Computed values

With BLYP, we obtain for Co3 V1 (space group P63/mmc, hexagonal) a formation energy of -0.17 eV atom⁻¹.

With HSE06, we obtain for zinc-blende mercury(II) selenide an effective isotropic shear modulus μ of 16.3 GPa, an aggregate Young's modulus of 44.1 GPa, a ν (polycrystalline) of 0.355, an elastic stiffness c11 of 62.6 GPa, an elastic stiffness c12 of 44.7 GPa and an elastic stiffness c13 of 44.7 GPa. Experimentally, HgSe (F-43m) has a shear modulus of 14.8 GPa (isotropic average of measured elastic constants), a Poisson's ratio of 0.361 (isotropic average of measured elastic constants), a C11 of 59.5 GPa (single crystal, 298 K) and a C12 of 44 GPa (300 K).

With rVV10, we obtain for pyrite-type platinum diantimonide (space group Pa-3, cubic) a bulk elastic modulus of 95 GPa.

Calculations on Ba2 Cl1 Cs1 S4 Sn1 (space group P21/c, monoclinic) with r²SCAN yield an atomic volume of 31.7 Å^3/atom. In experiments on it, the volume is 30.44 Å³/atom (153 K, diffraction).

Calculations on CuAl2-type iron digermanide with BLYP yield an atomic volume of 15.5 Å^3/atom.

With GGA-PBE, we obtain for ε-Cu3Sn (space group Cmcm, orthorhombic) a formation energy of 0.01 eV atom⁻¹. Measurements on Cu3Sn (orthorhombic Cu3Ti type, Pmmn) find a formation enthalpy of -32.8 kJ/mol.

Calculations on orthorhombic strontium dihydride with r²SCAN+D3 yield a formation energy of -0.70 eV atom⁻¹. When it is measured, the formation enthalpy is -0.611 eV/atom (distorted PbCl2 type).

With evGW0, we obtain for half-Heusler lithium zinc phosphide (r2SCAN-optimized structure) a calculated smallest valence-to-conduction band separation at the same k-point of 2.75 eV.

Calculations on B2 ScRu (space group Pm-3m, cubic) with LAK yield a lattice constant a of 3.242 Å. When ScRu (Pm-3m) is measured, a = 3.203 Å (CsCl type).

With LAK, we obtain for kieserite-type FeSO4·H2O a bulk elastic modulus of 54 GPa. Measurements on it find a bulk modulus of 45.2 GPa (high-pressure XRD).

Calculations on Cd1 Cs1 Gd1 Se3 (space group Cmcm, orthorhombic) with optB88-vdW (remark: in its own antiferromagnetic order) yield a total magnetic moment per atom of 0.00 μB per atom.

Calculations on C15 PrPt2 with r²SCAN0 yield a lattice constant a of 7.748 Å. Experimentally, it has a = 7.709 Å.

Calculations on tetragonal strontium acetylide (space group I4/mmm, tetragonal) with BEEF-vdW, with its ensemble's spread yield a formation energy of -0.14 eV atom⁻¹. As measured, SrC2 (I4/mmm) has a formation enthalpy of -84.5 kJ/mol, or -0.292 eV/atom (tetragonal, 298 K).

With r²SCAN+D4, we obtain for Fe1 Ge3 K2 Se8 (space group P21, monoclinic) a formation energy of -0.65 eV atom⁻¹.

Calculations on GdIr2 (space group Fd-3m) with LAK yield a total magnetic moment per atom of 2.33 μB per atom. Experiment gives GdIr2 (Fd-3m) a saturation moment per atom of 2.3 μB (MgCu2 type, 0 K).

With LDA, we obtain for otavite (cadmium(II) carbonate) a bulk elastic modulus of 118 GPa. Measurements on it find a bulk modulus of 97 GPa (calcite structure, powder, 300 K, high-pressure energy-dispersive XRD).

With HSE06, we obtain for monoclinic dicopper tin trisulfide a calculated smallest valence-to-conduction band separation at the same k-point of 0.77 eV.

With revPBE, we obtain for xenotime thulium(III) phosphate a bulk elastic modulus of 129 GPa. In experiments on it, the bulk modulus is 135 GPa (zircon, high-pressure powder XRD).

Calculations on niobium tin carbide MAX phase with r²SCAN+D4 yield an elastic stiffness c33 of 274 GPa, an elastic stiffness c44 of 109 GPa and an elastic stiffness c66 of 80.6 GPa.

Calculations on hercynite (ferrous aluminate) with optB88-vdW yield an atomic volume of 9.8 Å^3/atom. When it is measured, the volume is 9.69 Å³/atom (diffraction).

With vdW-DF-cx, we obtain for cubic perovskite caesium calcium chloride (space group Pm-3m, cubic) a lattice constant a of 5.368 Å. In experiments on it, a = 5.399 Å (cubic perovskite, 260 K, neutron powder diffraction).

Calculations on cubic double perovskite Ba2YbTaO6 with HSE06+D3 yield a total magnetic moment per atom of 0.10 μB per atom.

Calculations on Ga1 N1 Ti2 (space group P63/mmc, hexagonal) with r²SCAN+rVV10 yield a formation energy of -1.37 eV atom⁻¹.

Calculations on chalcopyrite ZnSiAs2 (space group I-42d) with RPBE yield an atomic volume of 22.8 Å^3/atom.

Calculations on matlockite-type barium chlorofluoride (space group P4/nmm, tetragonal) with B3LYP yield a calculated band gap of 7.24 eV.

Calculations on FeSi-type chromium monosilicide with r²SCAN yield a spin moment at the Cr site of 2.04 μ_B.

With BEEF-vdW, we obtain for cubic Laves phase HoIr2 a lattice constant a of 7.578 Å. Experiment gives it a = 7.49 Å (C15 Cu2Mg type).

Calculations on Au1 Er1 (space group Pm-3m, cubic) with BEEF-vdW, with its ensemble's spread yield a formation energy of -0.85 eV atom⁻¹.

With BLYP, we obtain for cadmium germanium diphosphide chalcopyrite a formation energy of -0.14 eV atom⁻¹. As measured, it has a formation enthalpy of -97.2 kJ/mol.

Calculations on rutile MgF2 (space group P42/mnm) with r²SCANh yield a formation energy of -3.88 eV atom⁻¹. When it is measured, the formation enthalpy is -1093.7 kJ/mol (298 K).

Calculations on defect chalcopyrite zinc gallium sulfide (space group I-4, tetragonal) with rev-vdW-DF2 yield a formation energy of -0.78 eV atom⁻¹.

Calculations on spinel iron(II) orthogermanate with RPBE yield a formation energy of -1.11 eV atom⁻¹.